compound  symmetry  system  method  remark  result  observed
Cs3B2V3O12  P-62m  -  PBE+U  -  largest spin moment on one atom 0.000 μB  -
Ga4Al2N3P3  Cm  (100) plane strained biaxially by -1.5%  DFT (PBEsol)  -  longest distance from Ga to its first shell of neighbours 2.357 Å; strain normal to the (100) plane 1.254 %  -
simple cubic bismuth  -  -  DFT (PBEsol)  -  volume 33.5 Å³/atom  Bi (R-3m): volume 35.07 Å³/atom (78 K, diffraction)
Ti2GeSiO8  C2/m  -  LAK  -  electron effective mass 0.77 m_e  -
LuAP (LuAlO3)  R3c  (0001) plane strained biaxially by +0.8%  rSCAN  -  electron effective mass 0.40 m_e  -
SiGe  P63/mmc  -  optB88-vdW  doubtful: it includes the strain energy of another functional's geometry  energy relative to the C2/m structure 372.1 meV/atom  -
gallium niobate (GaNbO4)  Cmmm  -  GW (G0W0@LDA)  -  calculated smallest direct gap 3.066 eV  -
MgZn5STe5  P3m1  on the lattice of CdZn5STe5  r2SCAN meta-GGA  -  mean distance to the nearest neighbour 2.590 Å; mean distance from the Mg site to its 4 nearest neighbours 2.743 Å  -
Sn2ZrTiO6  Pmm2  -  SevenNet-l3i5 (machine-learned potential)  -  volume 14.1 Å³/atom  -
ZrTi3O8  C2/m  -  GFN1-xTB (tight binding)  -  volume 9.8 Å³/atom  -
GaBNAs  P-6m2  -  RPBE+D3  -  electron effective mass 0.17 m_e  -
CaPd5  P6/mmm  -  DFT-LDA  -  volume 17.0 Å³/atom  volume 16.15 Å³/atom (diffraction)
ScCu2InO4  P-3m1  (0001) plane strained biaxially by -1.5%  DFT (PBEsol)  doubtful  mean in-plane stress, positive in tension -3.374 GPa  -
alpha-cristobalite-like carbon dioxide  P41212  -  HSE06@PBE  -  calculated band gap 8.97 eV  -
Sc2GeSiO7  Cm  (010) plane strained biaxially by +1.6%  DFT (PBE)  -  lattice constant a 6.668 Å; lattice constant b 8.544 Å; lattice constant c 4.940 Å; density 3.662 g/cm³; mean distance to the nearest neighbour 1.770 Å; shortest distance from Si to its first shell of neighbours 1.628 Å  -
YZr2Ni3Al3  Cm  -  DFT-LDA  doubtful: it includes the strain energy of another functional's geometry  energy relative to the Amm2 order -6.830 meV/atom  -
AuMnSi  F-43m  -  DFT (PBE)  -  volume 18.0 Å³/atom  -
Sn3BrI5  P3m1  -  r2SCAN+rVV10  -  electron effective mass 0.46 m_e  -
WMo  Cmme  (001) plane strained biaxially by +1.6%  DFT (PBE)  -  density of states within about 0.2 eV of the Fermi level 0.550 states/eV per atom  -
titanium dioxide (TiO2)  Fd-3m  (110) plane strained biaxially by -0.75%  DFT (PBEsol)  -  mean electronic relative permittivity 3.223; long-wavelength refractive index (mean over directions) 1.795  unstrained TiO2 (phase not stated): refractive index 2.9 (at 488 nm, 298 K); unstrained TiO2 (rutile, P42/mnm): electronic permittivity 7.37 (weighted mean over directions)
CaCoSiO4  Pnma  -  PBE+U  -  volume 12.6 Å³/atom  -
PdCo2Si6  P-3m1  (10-10) plane strained biaxially by -4.5%  r2SCAN meta-GGA  -  density of states within about 0.2 eV of the Fermi level 0.218 states/eV per atom  -
LiCdPO4  I-4  +0.8% biaxial strain in the (110) plane  DFT (PBE)  -  volume 13.9 Å³/atom  unstrained LiCdPO4 (Pna21): volume 11.54 Å³/atom (diffraction)
MgZnIn4O8  F-43m  (001) plane strained biaxially by -1%  DFT (PBE)  -  calculated band gap 1.49 eV  -